First-principles data

zincblende AlP, uniaxial strain ∥ [110]: +1.6% by GW (G0W0@PBE) → computed band gap 2.22 eV; vs observed: unstrained AlP (zincblende, F-43m): band gap = 2.45 eV (298 K, indirect)
CdHgTe2 in P4/mmm, no. 123, uniaxial strain ∥ [001]: +0.75% by DFT-LDA → lattice constant a 4.203 Å, lattice constant c 5.995 Å, density 8.909 g/cm³, mean distance to the nearest neighbour 2.972 Å, shortest distance from Cd to its first shell of neighbours 2.972 Å, longest distance from Cd to its first shell of neighbours 2.998 Å
BN in P-6m2, no. 187, (0001) in-plane biaxial strain of +3% by DFT-LDA → computed smallest direct gap 4.075 eV; vs observed: BN (hexagonal (layered), P63/mmc): smallest direct gap = 6.42 eV (film, 300 K, photocurrent excitation spectroscopy)
Rh2NiCu2Al5 in C2/m, +1.6% uniaxial strain along [010] by RPBE → volume 14.6 Å³/atom
GeSi5N8 in I-4, no. 82, (100) in-plane biaxial strain of +0.75% by PET-MAD-S 1.6 (machine-learned potential) → volume 9.9 Å³/atom
TaNbP2 in Pm, no. 6 by r2SCAN meta-GGA → mean distance from the P site to its 5 nearest neighbours 2.489 Å
Pb2SbNbO6 in Pmm2 by DFT (PBE) → computed smallest direct gap 1.161 eV
SnSi3O8 in C2, -1.2% biaxial strain in the (001) plane by HSE06@PBE → computed smallest direct gap 5.404 eV
GaAl2Sb3 in P3m1, no. 156, uniaxial strain ∥ [0001]: +2.4% by DFT (PBE) → lattice constant a 4.387 Å, lattice constant c 11.02 Å, density 4.419 g/cm³, mean distance to the nearest neighbour 2.702 Å, shortest distance from Ga to its first shell of neighbours 2.702 Å, longest distance from Ga to its first shell of neighbours 2.728 Å
K2NaWF6 in Fm-3m, no. 225 by DFT (PBE) → energy of formation -2.35 eV/atom
beta-Ti3Au in Pm-3n, no. 223, (001) in-plane biaxial strain of -1% by DFT (PBEsol) → density of states within about 0.2 eV of the Fermi level 0.924 states/eV per atom, energy relative to the unstrained cell 3.666 meV/atom, mean in-plane stress, positive in tension -3.282 GPa
PbAl2HfO6 in P4/mmm, no. 123, 6 GPa by RPBE → mean electron mass 0.52 m_e
pyrochlore Y2Mn2O7, (001) in-plane biaxial strain of -1.5% by SCAN → net moment 0.55 μB/atom; vs observed: unstrained Y2Mn2O7 (Fd-3m): saturation moment per atom = 0.4818 μB (powder, 5 K, magnetization versus field)
Mo2S3Se in P3m1, no. 156, -3% strain along [0001], no Poisson relaxation by GW (G0W0@PBE) (remark: doubtful) → computed smallest direct gap 1.797 eV
NiSn8Sb in C222, no. 21 by DFT-LDA (remark: doubtful: it includes the strain energy of another functional's geometry) → energy of formation -0.03 eV/atom
MgZnO2 in C2, no. 5, uniaxial strain ∥ [010]: +0.75% by MACE-MPA-0 (machine-learned potential) → volume 12.3 Å³/atom